Q: What does HSE03 give for L12 Ag<sub>3</sub>In (remark: doubtful)?
A: The DOS near E<sub>F</sub> (about ±0.4 eV) is 0.298 states/eV per atom.

Q: What does HSE06 hybrid DFT give for the (001) surface of V<sub>10</sub>Mo in C2/m (t<sub>film</sub> = 5.6 Å)?
A: The calculated energy band gap is 0.00 eV.

Task: estimate the HSE06 hybrid DFT result for HfU<sub>3</sub>N<sub>4</sub> in Pm-3m (remark: doubtful).
Answer: E<sub>form</sub> -1.58 eV atom⁻¹

Experimentally, AgAlO2 (Pna21) has an optical gap of 2.8 eV (give or take 0.1, at an unstated temperature, by diffuse reflectance, on a powder).
Task: estimate the r2SCAN meta-GGA result for In replacing Al in 2H-silver aluminium oxide (on 1 of 8 sublattice sites).
Answer: calculated width of the largest electronic gap close to E<sub>F</sub> 1.711 eV and calculated energy gap between occupied and unoccupied states 1.711 eV

Task: estimate the HSE06 hybrid DFT result for Ru substituting for Ir in Mg3ZrIr4 in P4/mmm (1 in 16).
Answer: energy of substitution 1.12 eV

Task: estimate the r²SCAN+D3(BJ) result for As substituting for Se (next to 3 Hf) in Hf2PtS4Se2 in P3m1 (7.14% As) (remark: doubtful: the k-mesh, or the interpolation on it, may be too coarse).
Answer: mean dopant-site bond length (CN = 3) 2.630 Å

Task: estimate the BLYP+D3(BJ) result for the neutral Hg vacancy (site 1 of 2) in Cd<sub>3</sub>Hg<sub>2</sub>Te<sub>5</sub> in Cm (supercell size: 30 atoms, reference: pure elements) (remark: doubtful: it includes the strain energy of another functional's geometry).
Answer: ΔE<sub>f</sub> 1.63 eV

Task: estimate the r2SCAN meta-GGA result for the (010) surface of RbKN4 in C2/m (6.7 Å film).
Answer: surface formation energy 0.28 J/m2

Task: estimate the HSE06 hybrid DFT result for the (100) surface of Zr<sub>4</sub>N<sub>3</sub> in I4/mmm (t<sub>film</sub> = 11.4 Å).
Answer: DOS near E<sub>F</sub> (about ±0.2 eV) 0.364 states/eV per atom

Task: estimate the r2SCAN meta-GGA result for the (110) surface of W<sub>5</sub>Ag<sub>2</sub> in C2/m (t<sub>film</sub> = 13.1 Å).
Answer: work function 4.56 eV

Task: estimate the HSE03 result for the (11-20) surface of TaWN<sub>2</sub> in P3m1 (t<sub>film</sub> = 7.5 Å).
Answer: valence band maximum below the vacuum level 3.81 eV

Q: What does r2SCAN meta-GGA give for the (110) surface of Ta<sub>2</sub>VFe in Fm-3m (t<sub>film</sub> = 10.8 Å)?
A: The surface formation energy is 2.83 J/m2.

Q: What does r²SCAN+SOC give for the (10-10) surface of Zr<sub>6</sub>ZnSb<sub>2</sub> in P-62m (t<sub>film</sub> = 13.2 Å) (remark: doubtful: it includes the strain energy of another functional's geometry)?
A: The surface formation energy is 1.68 J/m2.

Q: What does SevenNet-0 (machine-learned potential) give for Y2Ir4RhB4 in Fmmm?
A: The E<sub>form</sub> is -0.73 eV atom⁻¹.

Q: What does r2SCAN meta-GGA give for the (110) surface of TiPd in P4/mmm (21.7 Å film)?
A: The DOS near E<sub>F</sub> (about ±0.2 eV) is 1.265 states/eV per atom.

Task: estimate the MS2 result for rutile CrO2 in P42/mnm.
Answer: calculated energy band gap 0.00 eV

In experiments on ZnSiO3 (C2/c), the volume is 11.05 Å³/atom (diffraction).
Task: estimate the optB88-vdW result for zinc metasilicate ilmenite.
Answer: average volume per atom 9.3 Å3/atom

Task: estimate the DFT (PBEsol) result for Br replacing P (4-fold site) in molybdenum diphosphide in Cmc2<sub>1</sub> (on 1 of 24 sublattice sites).
Answer: DOS near E<sub>F</sub> (about ±0.4 eV) 0.223 states/eV per atom

Q: What does HSE06 hybrid DFT give for a (101) slab of Ra<sub>2</sub>TeH<sub>2</sub> (~8 Å thick, indexed on the ordered crystal's axes, outermost H replaced by F)?
A: The calculated energy band gap is 2.08 eV.

Q: What does r²SCAN+SOC give for Cd replacing Zn in Sc<sub>4</sub>AuZnGa<sub>2</sub> in R-3m (on 1 of 4 sublattice sites)?
A: The DOS near E<sub>F</sub> (about ±0.4 eV) is 0.622 states/eV per atom.

Task: estimate the rev-vdW-DF2 result for Sn<sub>2</sub>S<sub>2</sub>SeTe in Pm.
Answer: average volume per atom 26.1 Å3/atom

Task: estimate the HISS result for the (100) surface of PdNi<sub>4</sub> in I4/mmm (t<sub>film</sub> = 8.9 Å) (remark: doubtful: the cells may be in different spin or electronic states, so their differences needn't come from the stated change).
Answer: DOS near E<sub>F</sub> (about ±0.2 eV) 0.226 states/eV per atom, spin polarization near the Fermi level -1.34 % and largest single-site spin moment (m<sub>max</sub>) 1.015 μ_B

Task: estimate the HSE06 hybrid DFT result for the neutral P vacancy (site 1 of 2) in Ga<sub>3</sub>NPAs in P3m1 (calculated in a cell of 48 atoms) (remark: doubtful: a hybrid seldom loses a moment, so this one has probably kept a false state from its start).
Answer: calculated energy gap between occupied and unoccupied states 0.000 eV, total spin moment per cell 0.094 μ_B and largest single-site spin moment (m<sub>max</sub>) 0.077 μ_B

Task: estimate the r2SCAN meta-GGA result for the (100) surface of Mn<sub>2</sub>FeCo in I4/mmm (t<sub>film</sub> = 6.9 Å).
Answer: DOS near E<sub>F</sub> (about ±0.2 eV) 1.213 states/eV per atom, spin polarization near the Fermi level -21.09 % and largest single-site spin moment (m<sub>max</sub>) 3.553 μ_B